Simulation summary

We ran PBE+D3(BJ) on tetragonal SnMgO<sub>2</sub> (P4mm) and found that its lattice constant a is 3.865 Å, its lattice constant c is 4.573 Å, its density is 4.254 g/cm³ and its mean distance to the nearest neighbour is 2.056 Å.
We ran DFT-PBEsol on tetragonal SiGe<sub>3</sub> (P-4m2) ((001) biaxial strain, ε = -1%) and found that its lattice constant a is 3.927 Å, its lattice constant c is 5.637 Å, its density is 4.699 g/cm³, its mean distance to the nearest neighbour is 2.407 Å, its shortest distance from Ge to its first shell of neighbours is 2.398 Å and its longest distance from Ge to its first shell of neighbours is 2.436 Å.
When orthorhombic MnVO<sub>4</sub> (Cmmm) is calculated with DFT-PBE, the lattice constant a is 6.354 Å, the lattice constant b is 6.437 Å, the lattice constant c is 2.862 Å, the density is 4.820 g/cm³, the mean distance to the nearest neighbour is 1.908 Å and the shortest distance from V to its first shell of neighbours is 1.912 Å.
When tetragonal Pb<sub>3</sub>SnSeTe<sub>3</sub> (P4/mmm) (uniaxially strained by -1% along [110]) is calculated with DFT-PBEsol, the lattice constant a is 4.437 Å, the lattice constant c is 12.63 Å, the density is 8.025 g/cm³, the mean distance to the nearest neighbour is 3.092 Å, the shortest distance from Te to its first shell of neighbours is 3.115 Å and the longest distance from Te to its first shell of neighbours is 3.268 Å.
We ran DFT (r2SCAN) on monoclinic TaWN<sub>2</sub> (Cm) ((001) biaxial strain, ε = +0.8%) and found that its lattice constant a is 17.02 Å, its lattice constant b is 3.135 Å, its lattice constant c is 5.568 Å, its density is 13.17 g/cm³, its mean distance to the nearest neighbour is 2.019 Å and its shortest distance from Ta to its first shell of neighbours is 2.003 Å.
We ran DFT-PBE on antiperovskite La<sub>3</sub>AlC and found that its lattice constant a is 5.202 Å, its density is 5.374 g/cm³ and its mean distance to the nearest neighbour is 2.817 Å.
When tetragonal VMoO<sub>5</sub> (vanadyl molybdate) (I4mm) is calculated with DFT-PBEsol, the lattice constant a is 5.064 Å, the lattice constant c is 8.890 Å, the density is 3.305 g/cm³ and the mean distance to the nearest neighbour is 1.805 Å.
We ran DFT-PBEsol on orthorhombic Cs<sub>2</sub>MnS<sub>2</sub> (Ibam) (uniaxially strained by -1.5% along [001]) and found that its lattice constant a is 7.276 Å, its lattice constant b is 13.75 Å, its lattice constant c is 6.295 Å, its density is 4.061 g/cm³, its mean distance to the nearest neighbour is 2.820 Å and its shortest distance from Cs to its first shell of neighbours is 3.441 Å. In the lab, Cs2MnS2 (Ibam) shows a = 7.589, b = 13.781, c = 6.414 Å (diffraction, on the paper's own axes).
We ran DFT-PBE on trigonal NbTa<sub>2</sub>O<sub>6</sub> (P-3m1) and found that its lattice constant a is 3.627 Å, its lattice constant c is 8.202 Å, its density is 9.789 g/cm³, its mean distance to the nearest neighbour is 2.101 Å, its shortest distance from Ta to its first shell of neighbours is 2.036 Å and its longest distance from Ta to its first shell of neighbours is 2.222 Å.
We ran DFT-PBEsol on LaB2C2 (P4/mbm) and found that its lattice constant a is 5.381 Å, its lattice constant c is 3.912 Å, its density is 5.410 g/cm³, its mean distance to the nearest neighbour is 1.787 Å, its shortest distance from La to its first shell of neighbours is 2.811 Å and its longest distance from La to its first shell of neighbours is 2.860 Å. When it is measured, a = 5.402, c = 3.959 Å (diffraction).
When tetragonal Ba<sub>2</sub>WTeO<sub>8</sub> (I-4) is calculated with DFT (r2SCAN), the lattice constant a is 5.676 Å, the lattice constant c is 12.60 Å, the density is 5.840 g/cm³ and the mean distance to the nearest neighbour is 1.965 Å.
We ran DFT (LDA) on monoclinic In<sub>2</sub>AlPAs<sub>2</sub> (Cm) and found that its lattice constant a is 13.64 Å, its lattice constant b is 4.130 Å, its lattice constant c is 5.828 Å, its density is 4.888 g/cm³, its mean distance to the nearest neighbour is 2.443 Å and its β of the conventional cell is 115.1 °.